Calculated properties

TiNbAlC (space group P-3m1) (P-3m1 order with 0% unlike pairs) was studied in LAK, where its density of states within about 0.4 eV of the Fermi level equals 0.316 states/eV per atom. Experimentally, unstrained BiFeO3 (R3c) has a volume of 12.48 Å³/atom (diffraction). Within rev-vdW-DF2, super-tetragonal bismuth iron oxide (+1.6% biaxial strain in the (001) plane) is found to have a volume of 13 Å³ per atom. Within r²SCAN, ordered LiTa₀.₅Nb₀.₅O₃ (space group R3) (+2.4% biaxial strain in the (0001) plane) is found to have a hole mass (harmonic mean over directions) of 2.050 m_e. AuAlAsI (space group R3m) was studied in SCAN, where its hole mass (harmonic mean over directions) equals 0.297 m_e. Within PBEsol, β-lithium aluminide (+1.5% biaxial strain in the (001) plane, other dimensions held) is found to have a mean distance to the nearest neighbour of 2.764 Å, a shortest distance from Li to its first shell of neighbours of 2.764 Å and a longest distance from Li to its first shell of neighbours of 2.764 Å. ordered Zn₂Ge₀.₅Si₀.₅O₄ (space group I-4) was studied in MACE-MPA-0 (machine-learned potential), where its elastic constant C44 equals 60.48 GPa, its Poisson's ratio (Hill average) equals 0.350, its longitudinal speed of sound in a polycrystal equals 6.109 km/s, its transverse speed of sound in a polycrystal equals 2.937 km/s and its elastic Debye temperature equals 426.4 K. Within PET-OMat-S (machine-learned potential), ordered SnS₀.₂₅Se₀.₂₅Te₀.₅ (space group P2/m) is found to have a volume of 29 Å³ per atom. WZ gallium monoarsenide was studied in GFN1-xTB (tight binding), where its lowest optical phonon at the zone centre (negative if imaginary) equals 46.99 cm⁻¹. scandium oxysulphide (space group P6₃/mmc) (+1% uniaxial strain along [1-100]) was studied in PBEsol, where its hole mass (harmonic mean over directions) equals 0.825 m_e, its energy relative to the unstrained cell equals 0.633 meV/atom and its uniaxial stress, positive in tension equals 1.678 GPa. Within rev-vdW-DF2, CSi₂ (space group P3m1) is found to have a volume of 13 Å³ per atom. Within PBEsol, HfZr₂Ni₃Al₃ (space group Amm2) (+1.5% biaxial strain in the (001) plane) is found to have a lattice constant a of 3.492 Å, a lattice constant b of 11.98 Å, a lattice constant c of 6.757 Å, a density of 7.257 g/cm³, a mean distance to the nearest neighbour of 2.553 Å and a shortest distance from Al to its first shell of neighbours of 2.436 Å. Within MACE-MPA-0 (machine-learned potential), SnWO₅ (space group Pmc2₁) is found to have a volume of 17 Å³ per atom. Within PBEsol, SrBaMg4Sb4 (space group P2/m) (remark: without LO-TO splitting) is found to have a top optical phonon of 259 cm⁻¹. Within LDA, ordered Mg₀.₅Zn₀.₅Se (space group R3m) (-0.75% biaxial strain in the (0001) plane) is found to have a lattice constant a of 4.011 Å, a lattice constant c of 20.06 Å, a density of 4.415 g/cm³, a mean distance to the nearest neighbour of 2.442 Å, a shortest distance from Mg to its first shell of neighbours of 2.499 Å and a longest distance from Mg to its first shell of neighbours of 2.552 Å. Within PBE, Sc₂BGe₂ (space group I4/mmm) is found to have a theoretical band gap of 0.0 eV. Within MEAM (force field), LiMg₇ (space group P-6m2) (-0.5% biaxial strain in the (0001) plane) is found to have a lowest optical phonon at the zone centre (negative if imaginary) of 107.2 cm⁻¹. Within PBE+D3(BJ), WSSe (space group P-3m1) is found to have a lattice constant a of 3.214 Å, a lattice constant c of 12.46 Å, a density of 8.787 g/cm³, a mean distance to the nearest neighbour of 2.452 Å, a shortest distance from S to its first shell of neighbours of 2.413 Å and a longest distance from S to its first shell of neighbours of 2.413 Å. Ga₃Te₄ (space group Fd-3m) was studied in PBE, where its volume equals 30 Å³ per atom. Within PBE+U, CuFeAsO₄ (space group Pnma) is found to have a net moment of 0.0 μB per atom. Within PBE, LaRu₃Sn₂ (space group P6/mmm) is found to have a theoretical band gap of 0.0 eV. Mo2RhNiAl4 (space group R-3m) (at 12 GPa) was studied in r²SCAN, where its density of states within about 0.2 eV of the Fermi level equals 0.883 states/eV per atom. When PbBiO2Cl (Cmcm) is measured, the optical gap is 2.45 eV (at an unstated temperature, by diffuse reflectance, on a powder). perite (PbBiO₂Cl) was studied in HSEsol, where its theoretical band gap equals 2.9 eV. A 2D sheet of ordered GaSe₀.₅S₀.₅ was studied in PBE+D3 (remark: without LO-TO splitting), where its top optical phonon equals 339 cm⁻¹. Measurements on Sc (P63/mmc) find a shear modulus of 29.1 GPa (CRC handbook value) and a Young's modulus of 75.2 GPa (298 K). Within PET-OMat-S (machine-learned potential), Sc (space group Fm-3m) is found to have a shear modulus (Hill average) of 20.47 GPa, a Young's modulus (Hill average) of 53.91 GPa, an elastic constant C11 of 63.30 GPa, an elastic constant C12 of 41.99 GPa and an elastic constant C44 of 31.63 GPa.